DFT results

LDA gives Sc<sub>2</sub>InAl<sub>3</sub>N<sub>6</sub> [P3m1, trigonal] (remark: doubtful: it includes the strain energy of another functional's geometry) a mixing enthalpy with respect to P3m1 InAlN<sub>2</sub> and P3m1 ScAlN<sub>2</sub> of 16.05 meV atom⁻¹. MACE-MPA-0 (machine-learned potential) predicts that a neutral missing fluorine atom (v<sub>F</sub>) in CaF<sub>2</sub> [Fm-3m, cubic] (24-atom cell, Ca-rich) has an E<sub>form</sub> of 0.47 eV. r2SCAN gives a substitutional gold impurity at the platinum site (Au<sub>Pt</sub>) (next to 4 Bi, 3 Lu and 1 Sc) in LuScPt<sub>2</sub>Bi<sub>2</sub> [R3m, rhombohedral] (1 in 8) an energy of substitution of 1.62 eV. HSE06 predicts that Li<sub>2</sub>TaNbO<sub>6</sub> [R3, rhombohedral] (remark: doubtful: it includes the strain energy of another functional's geometry) has a mixing enthalpy with respect to R3c LiNbO<sub>3</sub> and R3c LiTaO<sub>3</sub> of 2.489 meV atom⁻¹. HSE06@PBE gives Bi<sub>3</sub>SbTe<sub>6</sub> [Pm, monoclinic] a calculated lowest direct bandgap of 0.494 eV. PBE+D3(BJ) gives the (10-10) surface of 2H-SiC [P63mc] (16.1 Å film, hydrogen-capped) an electron affinity χ of 2.38 eV. PBE+D4 predicts that rhombohedral Sb [R-3m] (remark: doubtful) has a density of electronic states g(E) within roughly 0.2 eV on either side of the Fermi level of 0.062 states/eV per atom. r2SCAN predicts that InAl<sub>3</sub>AsP<sub>3</sub> [Cm, monoclinic] has a volume per atom of 22.3 Å^3/atom. PBE gives the (100) surface of LuNaSSe [I41md] (11.2 Å film) a calculated lowest direct bandgap of 2.303 eV. PBE predicts that GeSe2 [Fdd2] has a formation enthalpy of -0.26 eV atom⁻¹. Measurements on GeSe2 (phase not stated) find a formation enthalpy of -93.2 kJ/mol (single crystal, 298.15 K, mean of two discrepant calorimetric methods, uncertainty 12 kJ/mol, fluorine combustion). PBEsol predicts that the (010) surface of orthorhombic MgSiN2 [Pna21] (12.9 Å film) has a specific surface energy of 2.13 J/m2. LDA predicts that a (110) slab of NbRu<sub>2</sub>Al [P4/mmm, tetragonal] (4.3 Å film) has a specific surface energy of 2.54 J/m2. PBEsol gives a (11-20) slab of Ba<sub>2</sub>N [R-3m, rhombohedral] (7.8 Å film) a specific surface energy of 0.25 J/m2. PBEsol predicts that a (001) slab of rutile TiO<sub>2</sub> [P4<sub>2</sub>/mnm, tetragonal] (4.4 Å film) has a specific surface energy of 2.10 J/m2. In the lab, TiO2 (rutile, P42/mnm) shows a mean surface energy of 2.2 J/m² (anhydrous surface). PBEsol gives a (001) slab of B1 ScN (13.6 Å film) a density of electronic states g(E) within roughly 0.2 eV on either side of the Fermi level of 0.015 states/eV per atom. r2SCAN+rVV10 gives MoReS<sub>4</sub> [Pm, monoclinic] a formation enthalpy of -0.74 eV atom⁻¹. PBE+D3(BJ) gives a nanosheet of Zn<sub>2</sub>NCl [R3m, rhombohedral] (3 layers) (remark: doubtful: the k-mesh, or the interpolation on it, may be too coarse) a work function of 3.51 eV. PBEsol predicts that a (110) slab of Fe<sub>3</sub>Co<sub>2</sub>Al [P4/mmm, tetragonal] (7.9 Å film) has a mean distance to the closest neighbouring atom of 2.378 Å, a slab thickness between the outermost nuclei of 6.255 Å and a shortest interatomic contact of 2.330 Å. PBE+D3 gives a (10-10) slab of AlN (13.5 Å film) (remark: doubtful: it includes the strain energy of another functional's geometry) a specific surface energy of 2.60 J/m2. PBE predicts that Cl substituting for Se (next to 1 Mo and 2 Ta) in a sheet of TaMoSe4 (1 in 24) has an a of 3.388 Å, a b lattice parameter of 5.893 Å, an out-of-plane distance between the outermost atoms of 3.428 Å, an average of the 3 shortest interatomic distances from the doping site of 2.535 Å and a relative change in area per atom of -0.744 %. RPBE predicts that a nanosheet of alpha-GeSe (1 layer) has an ionisation energy of 4.63 eV. In the lab, GeSe (orthorhombic (GeS-type, Pnma)) shows an ionisation energy of 5.47 eV (photoemission). LDA predicts that a (001) slab of CaBi<sub>2</sub> [Cmcm, orthorhombic] (6.8 Å film) (remark: doubtful: it includes the strain energy of another functional's geometry) has a specific surface energy of 0.81 J/m2. PBEsol gives a (110) slab of InSn [P4/mmm, tetragonal] (4.7 Å film) a density of electronic states g(E) within roughly 0.2 eV on either side of the Fermi level of 0.715 states/eV per atom. PBE+D3(BJ) gives MnBi2Te4 [R-3m] a volume per atom of 30.5 Å^3/atom. Experimentally, it has a volume of 31.69 Å³/atom (diffraction).